Q: What does DFT-r2SCAN give for YMnZr2N4 (R3m)?
A: The formation energy is -1.6 eV/atom.

Task: estimate the r²SCAN with spin-orbit coupling result for SrIn2Ge6As2 (P-3m1).
Answer: inversion energy by r2SCAN (negative if inverted) -0.10 eV

Task: estimate the DFT-r2SCAN result for the caesium auride(100) surface (Fm-3m).
Answer: surface energy 0.1 J/m2

Task: estimate the r²SCAN+rVV10 result for CsVSe2 (I-42d).
Answer: volume 33 Å³/atom

Task: estimate the DFT-HSE06 result for La2FeMoO6 (P21/c).
Answer: net magnetic moment 0.2 μB/atom

Task: estimate the PBEsol+DMFT at 600 K with J = 0.55 eV and a fixed double counting result for Cr3GaC (Pm-3m) (j: 0.55, double counting: fixed, bands: pbesol, kelvin: 600).
Answer: magnetic ions' share of the states at the poorer edge of the gap by DMFT, taken as 0 if there is no gap or a wide band sets it 0.00 %

Task: estimate the r²SCAN+U+rVV10 result for CoB4O6F2 (P-3) (remark: the magnetic order is undecided).
Answer: largest atomic moment 2.65 μB, magnetisation 0.30 T and lead of parallel spins over the best other order 0.0 meV per magnetic atom

Q: What does DFT-r2SCAN give for LaCr2Si2 (I4/mmm)?
A: The theoretical band gap is 0.0 eV.

Task: estimate the DFT-r2SCAN result for Hf2Ta2HgSi (F222).
Answer: bulk modulus 171 GPa

Q: What does DFT-r2SCAN give for K3Mg3Mn2Zn7P9 (Cm)?
A: The volume is 21 Å³/atom.

Q: What does r²SCAN+rVV10 give for Ti2(CN2)N2 (C2/m)?
A: The formation energy is -1.1 eV/atom.

Q: What does DFT-r2SCAN give for ZnBe2Si3N6 (Cm)?
A: The shear modulus is 158 GPa and the Young's modulus is 385 GPa.

Q: What does DFT-r2SCAN give for Hf5TiC5 (C2/m)?
A: The density is 11.46 g/cm³, the energy above competing phases is 94 meV/atom, the cohesive energy is 7.72 eV/atom and the states at Fermi level is 0.29 per eV per atom.

Task: estimate the r²SCAN+U result for Pb3Fe4O9 (R-3).
Answer: shear modulus 29 GPa and Young's modulus 78 GPa

Task: estimate the r²SCAN+U result for VSiO3 (Cmcm).
Answer: theoretical band gap 0.8 eV

Task: estimate the DFT-r2SCAN result for Sc4Mg3Ag3 (P4/nmm) (remark: the magnetic order is undecided).
Answer: largest atomic moment 0.24 μB, magnetisation 0.00 T, size of the spin polarisation at Fermi level 0.00 % and lead of parallel spins over the best other order -1 meV per magnetic atom

As measured, Ca2Os2O7 (weberite, orthorhombic, Imma) has a band gap of 0.24 eV (20 K, optical reflectance).
Q: What does DFT-HSE06 give for Ca2Os2O7 (Fd-3m)?
A: The theoretical band gap is 1.7 eV.

Q: What does r²SCAN+U give for CuRh2O4 (I4_1/amd)?
A: The magnetisation is 0.15 T and the size of the spin polarisation at Fermi level is 93 %.

Task: estimate the DFT-r2SCAN result for SrSn2 (R-3m).
Answer: formation energy -0.6 eV/atom

Task: estimate the DFT-r2SCAN result for ruthenium tetraboride (P4_2/nmc).
Answer: net magnetic moment 0.0 μB/atom

Q: What does r²SCAN+U give for LiAlCr4O6 (C222)?
A: The largest atomic moment is 2.88 μB, the magnetisation is 0.00 T and the lead of parallel spins over the best other order is -268 meV per magnetic atom.

Task: estimate the DFT-r2SCAN result for Ba2AgC (R-3m).
Answer: density 4.17 g/cm³, energy above competing phases 98 meV/atom, cohesive energy 3.73 eV/atom and states at Fermi level 0.56 per eV per atom

Task: estimate the r²SCAN+D4 result for Cu2WS7 (Cm).
Answer: volume 23 Å³/atom

Q: What does DFT-HSE06 give for RbBC7 (Ama2)?
A: The theoretical band gap is 0.7 eV.